First-principles data

With GGA-PBEsol, we obtain for Cr2MoMn (space group R-3m) (remark: doubtful) a formation energy of 0.10 eV per atom.

With vdW-DF-cx, we obtain for hcp Ru (space group P63/mmc) a volume of 13.5 Å³ per atom. As measured, it has a volume of 13.55 Å³/atom (diffraction).

Calculations on Hf2TiZrN4 (space group P2/m) (at the lattice parameters of Hf2TiNbN4) with optB86b-vdW yield a calculated band gap of 0.00 eV.

Calculations on Sr2H2BrI (space group P4mm) with r2SCAN+D3(BJ) (remark: doubtful) yield a mean electron effective mass of 0.52 electron masses.

With LDA, we obtain for LaAgCuAl3 (space group P-6m2) a density of states within about 0.2 eV of the Fermi level of 0.317 states/eV per atom.

Calculations on K2PBr5 (space group I4mm) with r2SCAN+D3(BJ) (remark: doubtful) yield a hole mass (harmonic mean over directions) of 1.641 m_e.

Calculations on Sn4AsIBr4 (space group Cm) with HSE06 yield a density of 4.604 g/cm³, a mean distance to the nearest neighbour of 2.946 Å, a lattice constant a of 19.40 Å, a lattice constant b of 4.338 Å, a lattice constant c of 8.812 Å and a β of the conventional cell of 104.3 °.

Calculations on Bi2RuAlO6 (space group R-3) with r²SCAN yield a formation energy of -1.63 eV per atom.

Calculations on HgInPTe (space group R3m) (-1.5% (10-10) biaxial strain) with HSE12s yield a volume of 29.4 Å³ per atom.

With HSE06, we obtain for Mg3BN3 (space group P4/mmm) (starting symmetry: Pmmm) (remark: doubtful: it includes the strain energy of another functional's geometry) a formation energy of -0.89 eV per atom.

Calculations on ZrPt2S6 (space group C2/m) with rVV10 yield a calculated band gap of 0.84 eV.

With HSE06, we obtain for MoN2 (space group P63/mmc) a calculated band gap of 1.60 eV.

With GGA-PBEsol, we obtain for YAuInGa4 (space group P4/mmm) a lowest optical phonon at the zone centre (negative if imaginary) of 54.78 cm⁻¹, a resistivity from phonons at 300 K (in the basal plane) of 19.26 μΩ cm, a resistivity from phonons at 300 K (along c) of 40.80 μΩ cm, an electron-phonon coupling constant λ of 0.688 and an electrons' mean free path at 300 K of 5.415 nm.

Calculations on FeNi5 (space group P-6m2) with WC yield a net magnetic moment of 0.94 μB per atom.

Calculations on K2ThSnS4 (space group P2/m) with r²SCAN yield a hole mass (harmonic mean over directions) of 0.602 m_e.

Calculations on K2CuIrH6 (space group P-3m1) (+0.5% (0001) biaxial strain) with GGA-PBEsol yield a volume of 13.8 Å³ per atom.

Calculations on V2Ga (space group I4/mmm) with GGA-PBEsol yield a bulk modulus of 173 GPa.

With HSE06, we obtain for Y2Hf2O7 (space group C2/m) a calculated band gap of 5.93 eV.

Calculations on Au2AgIn (space group P4/mmm) with r²SCAN (remark: doubtful: it relaxed to a cell whose proportions differ from the given one's by over 8%) yield a density of states within about 0.2 eV of the Fermi level of 0.257 states/eV per atom, a mean Fermi velocity of 12.58 10⁵ m/s, a Drude plasma energy (mean over directions) of 8.132 eV and a resistivity times mean free path, ρλ (mean over directions) of 10.03 10⁻¹⁶ Ω m².

Calculations on SiO2 (space group I-42d) with GGA-PBEsol yield a volume of 15.2 Å³ per atom. Experiment gives SiO2 (P3121) a volume of 12.56 Å³/atom (diffraction).

Calculations on Li2Ca2SbBi (space group P-6m2) with optB88-vdW yield a calculated band gap of 0.19 eV.

With GGA-PBEsol, we obtain for ZnAlSbTe (space group R3m) a hole mass (harmonic mean over directions) of 0.185 m_e, a shear modulus (Hill average) of 26.63 GPa, a Young's modulus (Hill average) of 68.26 GPa, an elastic constant C11 of 92.56 GPa and an elastic constant C12 of 34.70 GPa.

Calculations on CsSnH2Br (space group Cm) with LDA yield a volume of 25.9 Å³ per atom.

With HSE06, we obtain for antiperovskite Mg3NAs (space group Pm-3m) (under 5 GPa pressure) a calculated smallest direct gap of 2.309 eV.

Calculations on ZnCd2O3 (space group Cmc21) with r²SCAN yield a hole mass (harmonic mean over directions) of 0.239 m_e, a highest zone-centre vibration of the computed cell of 529.0 cm⁻¹ and an energy of mixing from ZnO and CdO in the P63mc structure of -0.369 meV/atom.

With WC, we obtain for Au3Zn (space group Cmmm) (at the lattice parameters of Au3Ag) a density of states within about 0.2 eV of the Fermi level of 0.278 states/eV per atom.

Calculations on SrCo2In2 (space group I4/mmm) with BEEF-vdW (remark: without LO-TO splitting) yield a highest zone-center phonon frequency of 271 cm⁻¹.

With LDA, we obtain for Sc3CoAl3Ge2 (space group P-62m) (+1% (10-10) biaxial strain) a volume of 16.1 Å³ per atom.

Calculations on Pb2ZrTiO6 (space group Cm) (-4.5% (010) biaxial strain) with HISS yield a calculated band gap of 3.67 eV.

Calculations on La3FeSb (space group P4mm) with HSEsol yield a volume of 27.7 Å³ per atom.

With LDA+SOC, we obtain for ordered CoGa0.25Al0.75 (space group Pmmm) a density of states within about 0.4 eV of the Fermi level of 0.538 states/eV per atom.

With rMS-RPBEl, we obtain for Cs2TaSI5 (space group I4mm) (remark: doubtful) a mean electron effective mass of 1.67 electron masses.